DFT results

Within PBEsol, AuIn4 (C2/m) (uniaxially strained by +1.6% along [010]) is found to have a density of states within about 0.2 eV of the Fermi energy of 0.406 states/eV per atom, a strain energy per atom of 0.813 meV atom⁻¹ and a uniaxial stress (+ tensile, − compressive) of 0.407 GPa.
wurtzite ZnS was studied in PET-OMAD-S (machine-learned potential), where its wavenumber of the lowest-lying optical phonon at the Brillouin zone centre (negative if imaginary) equals 71.17 cm^-1.
PbZnSeTe (R3m) was studied in MACE-MPA-0 (machine-learned potential), where its atomic volume equals 31 Å³/atom.
Cu3NbO4 (P-43m) was studied in MACE-MPA-0+D3(BJ) (machine-learned potential), where its E_f equals -0.8 eV atom⁻¹.
In2PSb (P-4m2) was studied in PBEsol, where its bulk elastic modulus equals 52 GPa.
GeSiO4 (Cmmm) (+1% (100) biaxial strain) was studied in PET-OMAD-S (machine-learned potential), where its strain energy per atom equals 3.540 meV atom⁻¹ and its ⟨σ∥⟩ (tension positive) equals 6.372 GPa.
Within RPBE, Ni4SnSi3 (R3) is found to have an atomic volume of 13 Å³/atom.
TaW4GeSi9 (I4mm) was studied in vdW-DF-cx, where its density of states within about 0.4 eV of the Fermi energy equals 0.194 states/eV per atom.
Within r2SCAN, In2AlP2Sb (Imm2) is found to have a calculated lowest direct bandgap of 0.690 eV.
ZrTe2 (P-3m1) (+0.75% (0001) biaxial strain) was studied in PBE+D3(BJ), where its wavenumber of the lowest-lying optical phonon at the Brillouin zone centre (negative if imaginary) equals 101.0 cm^-1.
Within rev-vdW-DF2, Re2SeTe3 (Imm2) is found to have a density of states within about 0.4 eV of the Fermi energy of 0.564 states/eV per atom.
Within PBE, NaLiS2 (P63/mmc) (+0.75% biaxial strain in the (0001) plane) is found to have an average electron effective mass of 0.39 m_0.
CrFeB4 (P-6m2) was studied in TPSS, where its density of states within about 0.2 eV of the Fermi energy equals 0.469 states/eV per atom.
SnSi9 (R3m) (shear strain of +0.75% between the [11-20] and [0001] directions) was studied in PBE, where its strain energy per atom equals 0.176 meV atom⁻¹ and its shear component of the stress tensor equals 0.329 GPa.
Pb4SnSe5 (I4/mmm) was studied in HSE06, where its calculated lowest direct bandgap equals 0.367 eV.
Within WC, monoclinic HfO2 (P21/c) (at 9 gigapascals) is found to have an atomic volume of 11 Å³/atom. In the lab, HfO2 (P21/c) at ambient pressure shows a volume of 11.53 Å³/atom (diffraction).
TaWCSi (R3m) (+2% biaxial strain in the (0001) plane, other dimensions held) was studied in PBE, where its density of states within about 0.2 eV of the Fermi energy equals 0.735 states/eV per atom, its avg. Fermi velocity vF equals 4.043 10⁵ m/s, its strain energy per atom equals 13.98 meV atom⁻¹ and its ⟨σ∥⟩ (tension positive) equals 8.167 GPa.
Within r2SCAN, klockmannite CuSe (P63/mmc) is found to have a lattice parameter a of 3.987 Å, a unit cell dimension c of 17.34 Å, a density of 5.948 g cm⁻³, a mean nearest-neighbour (NN) spacing of 2.364 Å, a shortest Se–neighbor distance in the first coordination shell of 2.302 Å and a distance from Se to its farthest first-shell neighbor of 2.471 Å. Measurements on it find a = 3.94, c = 17.25 Å (klockmannite, approximately B18 type, subcell; superstructure a'=12a) and a density of 5.99 g/cm³ (klockmannite, natural mineral).
PtCu3Al (R3m) was studied in LAK, where its calculated Eg equals 0.0 eV.
In5P3As2 (R3m) was studied in PET-OMAD-S (machine-learned potential), where its C44 equals 24.28 GPa, its polycrystalline Poisson's ratio ν (Hill average) equals 0.298, its theoretical Vickers hardness (Hv, empirical model) equals 4.238 GPa, its longitudinal sound velocity vl (polycrystalline) equals 4.366 km/s, its transverse wave speed cT in a polycrystalline solid equals 2.342 km/s and its Debye temperature ΘD from the average sound velocity equals 261.1 K.
Within PBE, PtIn2 (Fm-3m) is found to have an atomic volume of 23 Å³/atom. When it is measured, the volume is 21.48 Å³/atom (diffraction).
Within PBEsol, xifengite (Fe5Si3) (-2.4% (0001) biaxial strain) is found to have a lattice parameter a of 6.458 Å, a unit cell dimension c of 4.695 Å, a density of 7.119 g cm⁻³, a mean nearest-neighbour (NN) spacing of 2.253 Å, a shortest Si–neighbor distance in the first coordination shell of 2.238 Å and a distance from Si to its farthest first-shell neighbor of 2.692 Å. In the lab, Fe5Si3 (hexagonal P6_3/mcm, P63/mcm) shows a = 6.76, c = 4.736 Å (298 K, zero-pressure value of quadratic fit to compression data, ADXRD in DAC). In the lab, unstrained Fe5Si3 (hexagonal, P63/mcm) shows a density of 6.55 g/cm³.
Within PBEsol, a two-dimensional crystal of GaTe is found to have a calculated lowest direct bandgap of 1.973 eV.
GaBP2 (P-4m2) was studied in PBE, where its bulk elastic modulus equals 110 GPa.
Within PBE+D3(BJ), BiTe (P-3m1) (+1.2% (0001) biaxial strain) is found to have a lattice parameter a of 4.478 Å, a unit cell dimension c of 23.52 Å, a density of 8.210 g cm⁻³, a mean nearest-neighbour (NN) spacing of 3.113 Å, a shortest Te–neighbor distance in the first coordination shell of 3.084 Å and a distance from Te to its farthest first-shell neighbor of 3.261 Å. When unstrained BiTe (P-3m1) is measured, a = 6.47 Å (298 K). When unstrained BiTe (tsumoite, P-3m1) is measured, the density is 8.16 g/cm³ (measured specific gravity).
InGaAl2O6 (Cm) was studied in PBE, where its average electron effective mass equals 0.28 m_0.
MoCrO6 (Amm2) was studied in r2SCAN+rVV10, where its E_f equals -1.8 eV atom⁻¹.
cubic Cs2AgInCl6 (at 1 gigapascals) was studied in PBE, where its wavenumber of the lowest-lying optical phonon at the Brillouin zone centre (negative if imaginary) equals 32.49 cm^-1 and its birefringence Δn (ne − no) equals 0.000.
ScYO3 (R-3c) was studied in r2SCAN, where its calculated lowest direct bandgap equals 4.059 eV.
Within PBE, Ca2LaFeO6 (R-3) is found to have an average electron effective mass of 1.10 m_0.
In6Te3Se2S (Cm) (shear strain of +3.38% between the [010] and [001] directions) was studied in r2SCAN+rVV10, where its calculated Eg equals 0.3 eV.
Within PBE+rVV10L, SnSi5C6 (P3m1) (remark: doubtful: it includes the strain energy of another functional's geometry) is found to have an E_f of 0.0 eV atom⁻¹.